DFT results

crystal	space group	system	method	remark	result	experiment
AlInO<sub>3</sub>	P6<sub>3</sub>/mmc, hexagonal	biaxial ε<sub>∥</sub> = -0.5%, (0001) plane	PET-MAD-S 1.6 (machine-learned potential)	-	strain energy E<sub>s</sub> 0.609 meV/atom; direction-averaged in-plane stress σ<sub>ip</sub> (positive for tension) -1.815 GPa	-
Co<sub>2</sub>Mn	P-3m1, trigonal	-	MEAM (force field)	-	atomic volume 11.4 Å³ per atom	-
Ni<sub>3</sub>PtGeSi<sub>3</sub>	Pm, monoclinic	-	PET-OMat-S (machine-learned potential)	-	atomic volume 13.4 Å³ per atom	-
CuFeCr4S8	F-43m	-	PBE	not the ground state	calculated density 3.977 g cm⁻³; mean NN distance 2.312 Å; lattice parameter a 9.917 Å; average distance from the Fe site to its 4 nearest neighbors 2.286 Å	a = 9.907 Å (diffraction)
NbOF<sub>2</sub>	P4/mmm, tetragonal	-	SevenNet-l3i5 (machine-learned potential)	-	formation energy from the elements -2.71 eV per atom	-
Hg₇SeSTe₅	Cm, monoclinic	under biaxial strain of -0.75% in the (001) plane	LDA	-	calculated E<sub>g</sub> 0.00 eV	-
In<sub>3</sub>PdNi<sub>2</sub>	Cmmm, orthorhombic	at p = 3 GPa	WC	-	mean density of states in a window of roughly ±0.2 eV centred on E<sub>F</sub> 0.491 states/eV per atom	-
Cr2GaC MAX phase	P63/mmc	-3% uniaxial strain along [1-100]	MACE-MPA-0 (machine-learned potential)	-	strain energy E<sub>s</sub> 8.533 meV/atom; tension-positive uniaxial stress -8.063 GPa	-
Mo<sub>2</sub>Nb<sub>2</sub>CO<sub>3</sub>	P3m1, trigonal	at the lattice parameters of Nb<sub>2</sub>Mo<sub>2</sub>CN<sub>3</sub>	PBEsol	-	mean density of states in a window of roughly ±0.2 eV centred on E<sub>F</sub> 0.658 states/eV per atom	-
SnWS<sub>4</sub>	Imma, orthorhombic	uniaxially strained by -0.5% along [010]	PBEsol	-	mean density of states in a window of roughly ±0.4 eV centred on E<sub>F</sub> 0.388 states/eV per atom; strain energy E<sub>s</sub> 0.039 meV/atom; tension-positive uniaxial stress -0.171 GPa	-
Ge<sub>2</sub>SiN<sub>4</sub>	Cc, monoclinic	+3.6% [100]/[010] shear strain	HSE06@PBE	-	calculated smallest direct gap 3.757 eV	-
V<sub>3</sub>HfSi<sub>4</sub>	Pmm2, orthorhombic	-	PET-OMAD-S (machine-learned potential)	without LO-TO splitting	highest optical phonon frequency at Γ 429 cm-1	-
Bi<sub>3</sub>Ba<sub>5</sub>	P6<sub>3</sub>/mcm, hexagonal	-	PBEsol	-	atomic volume 43.6 Å³ per atom	-
MoZrTi<sub>2</sub>C<sub>4</sub>	C2/m, monoclinic	biaxial ε<sub>∥</sub> = +1.5%, (001) plane	PBEsol	-	mean density of states in a window of roughly ±0.2 eV centred on E<sub>F</sub> 0.344 states/eV per atom; strain energy E<sub>s</sub> 8.072 meV/atom; direction-averaged in-plane stress σ<sub>ip</sub> (positive for tension) 8.680 GPa	-
RuH3	R-3c	at 12 GPa	PBE	-	calculated density 8.301 g cm⁻³; mean NN distance 1.784 Å; minimum distance from Ru to its nearest neighbors 1.938 Å; first-shell Ru bond distance (max.) 1.938 Å; volumetric change -19.65 %	-
Mo<sub>3</sub>P	I-42m, tetragonal	uniaxially strained by -0.8% along [100]	PBE	-	mean density of states in a window of roughly ±0.4 eV centred on E<sub>F</sub> 0.677 states/eV per atom	-
Ni<sub>6</sub>V<sub>6</sub>B	Fd-3m, cubic	-	PBE	-	atomic volume 11.7 Å³ per atom	-
Si<sub>2</sub>CO<sub>6</sub>	C222, orthorhombic	-	MACE-MPA-0 (machine-learned potential)	without LO-TO splitting	highest optical phonon frequency at Γ 1206 cm-1	-
LuBe<sub>2</sub>N<sub>2</sub>Cl	P-6m2, hexagonal	-	MS2	-	CBM effective mass 0.95 m_e	-
Ga<sub>2</sub>SeS	-	two-dimensional crystal	HSEsol	-	calculated E<sub>g</sub> 3.06 eV	-
Si<sub>5</sub>GeSb<sub>8</sub>	Pm, monoclinic	-	PBEsol	doubtful	mean density of states in a window of roughly ±0.4 eV centred on E<sub>F</sub> 0.294 states/eV per atom	-
PtCoRuSi<sub>6</sub>	Imm2, orthorhombic	biaxial ε<sub>∥</sub> = -1%, (100) plane	PBE	-	atomic volume 14.6 Å³ per atom	-
Mg3Ag2S4	P-43m	-	PBE+D3(BJ)	without LO-TO splitting	highest optical phonon frequency at Γ 342 cm-1	-
Zn<sub>3</sub>CdO<sub>4</sub>	P3m1, trigonal	at the lattice parameters of MgZn<sub>3</sub>O<sub>4</sub>	PBEsol	-	mean NN distance 1.960 Å; average distance from the Cd site to its 4 nearest neighbors 2.108 Å	-